Benchmark for PbUTe2O8 (P21/c)

### Volume
| source | value | notes |
|---|---|---|
| r2SCAN+rVV10 | 15.38 Å³/atom | calculated |
| measured | 15.80 Å³/atom | diffraction |

### Density
| source | value | notes |
|---|---|---|
| r2SCAN+rVV10 | 7.45 g/cm³ | calculated |
| measured | 7.256 g/cm³ | moctezumite, calculated from X-ray cell |
| measured | 7.25 g/cm³ | moctezumite, X-ray |